{"compound": "monoclinic AuSc₅", "space_group": "C2/m", "method": "SOGGA", "V/N [Å³/atom]": 22}
{"compound": "rhombohedral ordered Cd₀.₆Mg₀.₄S₀.₂Te₀.₈", "space_group": "R3m", "method": "DFT-PBEsol", "V/N [Å³/atom]": 32}
{"compound": "monoclinic ordered Ga₀.₅Al₀.₅BP₂", "space_group": "Pm", "method": "GAM", "remark": "doubtful", "average electron effective mass [m₀]": 0.36}
{"compound": "epsilon-Ti2N", "space_group": "P42/mnm", "method": "OFR2", "DOS near E_F (about ±0.2 eV) [states/eV per atom]": 0.477}
{"compound": "orthorhombic ordered Al₀.₂₅In₀.₇₅O", "space_group": "Amm2", "method": "HISS", "theoretical bandgap [eV]": 3.0}
{"compound": "ZnCdO2", "space_group": "P4/mmm", "system": "+3.6% uniaxial strain along [001], other dimensions held", "method": "MACE-MPA-0 (machine-learned potential)", "lowest ω_opt(Γ) (< 0 if imaginary) [cm⁻¹]": -170.1}
{"compound": "trigonal KSe₂Y", "space_group": "P3̄m1", "method": "rev-vdW-DF2", "V/N [Å³/atom]": 29}
{"compound": "orthorhombic ordered Zr₀.₂₅Ti₀.₇₅B", "space_group": "Pmm2", "method": "PET-OMat-S (machine-learned potential)", "V/N [Å³/atom]": 11}
{"compound": "rock salt indium nitride", "system": "-1.5% [110] uniaxial strain", "method": "SevenNet-l3i5 (machine-learned potential)", "V/N [Å³/atom]": 13, "measured": "unstrained InN (P63mc): volume = 15.39 Å³/atom (diffraction)"}
{"compound": "hexagonal AgAlNiZr", "space_group": "P6̄m2", "method": "SevenNet-0 (machine-learned potential)", "lowest ω_opt(Γ) (< 0 if imaginary) [cm⁻¹]": 83.10}
{"compound": "monteponite (cadmium oxide)", "method": "vdW-DF3-opt2", "theoretical bandgap [eV]": 0.0, "measured": "optical gap = 2.2 eV"}
{"compound": "triclinic CsSe₃Si", "space_group": "P1̄", "method": "DFT-HSE06", "unit-cell edge length a [angstrom]": 7.013, "cell parameter along the b axis [angstrom]": 7.335, "unit-cell edge length c [angstrom]": 8.014, "mass density [g/cm^3]": 3.801, "nearest-neighbor distance averaged over all atoms [angstrom]": 2.537}
{"compound": "CaGeC", "space_group": "P4/nmm", "method": "DFT-PBEsol", "elastic stiffness coefficient c33 [GPa]": 177.6, "elastic stiffness coefficient c44 [GPa]": 31.93, "orientationally averaged unscreened plasma frequency [eV]": 2.892, "ω_p (basal plane) [eV]": 2.871, "Drude plasma energy ħω_p along the c axis [eV]": 2.933, "direction-averaged ρλ [10⁻¹⁶ Ω m²]": 26.68}
{"compound": "LaCeIr2Ga6", "space_group": "Amm2", "system": "-1% biaxial strain in the (001) plane", "method": "MACE-MPA-0 (machine-learned potential)", "lowest ω_opt(Γ) (< 0 if imaginary) [cm⁻¹]": 46.63}
{"compound": "LaAg5", "space_group": "F-43m", "method": "DFT-PBEsol", "isotropic Poisson ratio (VRH)": 0.361, "polycrystalline longitudinal elastic wave velocity v_l [km s⁻¹]": 3.763, "polycrystalline shear wave velocity [km s⁻¹]": 1.754, "θ_D^el [K]": 217.8}
{"compound": "tetragonal CdCrSn", "space_group": "P4/nmm", "method": "PBEsol+DMFT", "theoretical bandgap [eV]": 0.0}